Simulation summary

In the lab, unstrained SrGaSnH (P3m1) shows a volume of 22.59 Å³/atom (diffraction). Calculations on the strontium gallium tin hydride SrGaSnH [P3m1, #156] (+3% uniaxial strain along [0001]) with PBE+D3 yield a volume of 22.7 Å³/atom.
Experiment gives RhMg (Pm-3m) a volume of 14.88 Å³/atom (diffraction). Calculations on CsCl-type RhMg with r2SCAN yield a volume of 14.8 Å³/atom.
Calculations on rock-salt CaSe [Fm-3m, #225] with PBEsol on HSE06 bands + spin-orbit coupling yield an electron mobility at 300 K (mean over directions) of 74.46 cm²/(V s) and a hole mobility at 300 K (mean over directions) of 44.33 cm²/(V s).
Experimentally, ZnAl2Se4 (I-4) has a volume of 23.58 Å³/atom (diffraction). Calculations on ZnAl2Se4 [I-4] with LDA yield a volume of 22.9 Å³/atom.
With PBEsol, we obtain for the silver copper germanide AgCu₂Ge [Fm-3m, #225] a density of states within about 0.2 eV of the Fermi level of 0.234 states/eV per atom, a mean Fermi velocity of 9.952 10⁵ m/s, an elastic constant C11 of 125.2 GPa, an elastic constant C12 of 125.0 GPa and an elastic constant C44 of 30.79 GPa.
Calculations on the hafnium tantalum carbide HfTaC₂ [P4/mmm, #123] with MACE-MPA-0 (machine-learned potential) yield a bulk modulus of 329 GPa.
With PBEsol, we obtain for Sr4S3O [Pm-3m] an energy of formation of -2.21 eV/atom.
Calculations on hcp Hf [P6₃/mmc, #194] (-1% biaxial strain in the (0001) plane) with PBEsol yield a strain normal to the (0001) plane of 0.701 %.
With PBEsol, we obtain for the strontium lead tungsten oxide SrPbW₂O₈ [I-4, #82] a volume of 14.7 Å³/atom.
Calculations on AlB₂N₂P [P3m1, #156] (+0.75% biaxial strain in the (0001) plane) with LDA yield a volume of 9.4 Å³/atom.
Calculations on the hafnium tantalum carbide HfTa₃C₄ [P4/mmm, #123] with r2SCAN (remark: without LO-TO splitting) yield a top optical phonon of 637 cm-1.
With PET-OMAD-S (machine-learned potential), we obtain for the Ru-W-Mo compound RuWMo₂ [Fm-3m, #225] an energy of formation of 0.17 eV/atom.
Calculations on perovskite-type LaRh₃B with PET-OMAD-S (machine-learned potential) yield a shear modulus (Hill average) of 58.76 GPa, a Young's modulus (Hill average) of 157.3 GPa, an elastic constant C11 of 272.1 GPa, an elastic constant C12 of 107.6 GPa, an elastic constant C44 of 46.78 GPa and a Poisson's ratio (Hill average) of 0.339.
With PBEsol, we obtain for the vanadium iron antimonide VFeSb [F-43m, #216] a bulk modulus of 179 GPa.
With PBEsol, we obtain for AlB2-type HfB2 [P6/mmm] (at 10 GPa) a density of states within about 0.2 eV of the Fermi level of 0.096 states/eV per atom, a Drude plasma energy (mean over directions) of 4.828 eV, a Drude plasma energy (in the basal plane) of 4.920 eV, a Drude plasma energy (along c) of 4.637 eV, a resistivity times mean free path, ρλ (mean over directions) of 21.26 10⁻¹⁶ Ω m² and a resistivity times mean free path, ρλ (in the basal plane) of 20.44 10⁻¹⁶ Ω m².
Experimentally, LiF (Fm-3m) has a volume of 8.17 Å³/atom (diffraction). Calculations on the lithium fluoride LiF with PBEsol yield a volume of 8.0 Å³/atom.
With PBEsol, we obtain for the barium silicide BaSi₄ [I4/mmm, #139] (on the lattice of BaAl4) a phonon-limited resistivity at 300 K of 23.5 μΩ cm.
With LDA, we obtain for the Rh-Cu-Al compound RhCuAl [F-43m, #216] a bulk modulus of 163 GPa.
Calculations on Sr₂NH [R-3m, #166] with PBE+D4 yield a calculated band gap of 1.79 eV.
Calculations on the yttrium carbide Y₂C [R-3m, #166] (+3% uniaxial strain along [0001]) with PBEsol yield a density of states within about 0.2 eV of the Fermi level of 0.909 states/eV per atom, a mean Fermi velocity of 2.439 10⁵ m/s, a Drude plasma energy (mean over directions) of 2.702 eV, a Drude plasma energy (in the basal plane) of 3.088 eV, a Drude plasma energy (along c) of 1.685 eV and a resistivity times mean free path, ρλ (mean over directions) of 17.91 10⁻¹⁶ Ω m².
When unstrained Li2Se (Fm-3m) is measured, the volume is 18.05 Å³/atom (diffraction). With PET-MAD-S 1.6 (machine-learned potential), we obtain for antifluorite Li₂Se (+2% uniaxial strain along [111]) a volume of 18.1 Å³/atom.
Calculations on B₂NP [P3m1, #156] with PBEsol on HSE06 bands + spin-orbit coupling (remark: doubtful) yield a hole mobility at 300 K (in the basal plane) of 528.4 cm²/(V s), a hole mobility at 300 K (along the stress) of 528.4 cm²/(V s) and a hole mobility at 300 K (across the stress, on average) of 410.6 cm²/(V s).
With MACE-MPA-0 (machine-learned potential), we obtain for the tungsten vanadium carbide WVC₂ [P-4m2, #115] an energy of formation of 0.15 eV/atom.
Calculations on the Mo-Cu compound MoCu [P4/nmm, #129] with PET-OMAD-S (machine-learned potential) yield an energy of formation of 0.23 eV/atom.